DFT results

When Ni2AuZn3 (P4/mmm, No. 123) is calculated with DFT-PBEsol, the lowest zone-center optical phonon frequency (negative if imaginary) is 53.67 1/cm.
When Hf2CAl (R3m, No. 160) is calculated with DFT-r2SCAN, the resistivity–mean free path product in the basal plane is 14.93 10⁻¹⁶ Ω m² and the ρ × λ parallel to the c axis is 171.9 10⁻¹⁶ Ω m².
We ran DFT-r2SCAN on HfSiO4 (P4/nbm, No. 125) and found that its calculated min. direct gap is 4.507 eV.
When TiCuIn (P63/mmc) is calculated with DFT-PBEsol, the lowest zone-center optical phonon frequency (negative if imaginary) is 79.15 1/cm.
When PbZrP2O8 (P-3m1, No. 164) is calculated with SevenNet-0 (machine-learned potential), the G_H is 15.52 GPa, the Young's modulus (Voigt–Reuss–Hill average) is 43.42 GPa, the elastic tensor component C11 is 125.6 GPa, the elastic tensor component C12 is 111.7 GPa, the elastic tensor component C13 is 37.50 GPa and the elastic tensor component C33 is 79.76 GPa.
Measurements on unstrained Mo2GaC (P63/mmc) find a band gap of 0 eV (a metal, no gap). When Mo2GaC (R-3m, No. 166) (on the lattice of Cr2GaC) is calculated with DFT-HSE06, the calculated energy gap is 0.00 eV.
When CoInSb (F-43m, No. 216) is calculated with MACE-MPA-0 (machine-learned potential), the B_0 is 75 GPa.
We ran DFT-HSE06 on VMo4 (R-3m) and found that its elastic tensor component C33 is 408.4 GPa, its elastic tensor component C44 is 152.8 GPa, its Poisson's ratio ν_H in the Hill approximation is 0.301, its polycrystalline longitudinal sound velocity is 6.774 km/s, its isotropic aggregate V_S is 3.617 km/s and its Debye temperature from elastic constants is 489.0 K.
Measurements on TiAu2 (I4/mmm) find a volume of 16.74 Å³/atom (diffraction). When TiAu2 (I4/mmm) is calculated with DFT-r2SCAN, the atomic volume is 16.9 Å3/atom.
We ran rev-vdW-DF2 on ordered LiGaSe0.5S1.5 (C2, No. 5) and found that its effective mass of electrons is 0.30 m_0.
When Sn3C (Imm2) is calculated with DFT-HSE06, the formation energy per atom is 0.59 eV/atom.
We ran BEEF-vdW on GaSBr (C2/m) (on the lattice of AlSBr) and found that its lowest zone-center optical phonon frequency (negative if imaginary) is 27.75 1/cm.
When Pd2AuZn (Cmmm) is calculated with DFT-PBEsol, the atomic volume is 14.7 Å3/atom.
We ran DFT (LDA) on CoRh2In (Fm-3m, No. 225) and found that its density of states within about 0.2 eV of the Fermi energy is 1.551 states/eV per atom, its average band velocity magnitude at E_F is 1.370 10⁵ m/s, its spin polarization around the Fermi energy is -86.69 % and its largest on-site spin moment is 1.891 Bohr magnetons.
We ran DFT-PBEsol on Zr2PdPtCu2In2 (P-4m2, No. 115) and found that its basal-plane resistivity due to electron-phonon scattering at 300 K is 47.09 μΩ·cm, its c-axis electron-phonon resistivity at 300 K is 51.25 μΩ·cm, its electron-phonon coupling constant λ is 0.433 and its electronic MFP λ_e (T = 300 K) is 4.549 nm.
When NiAlGe (F-43m) (+2.4% uniaxial strain along [110]) is calculated with DFT-r2SCAN, the lowest zone-center optical phonon frequency (negative if imaginary) is 198.0 1/cm.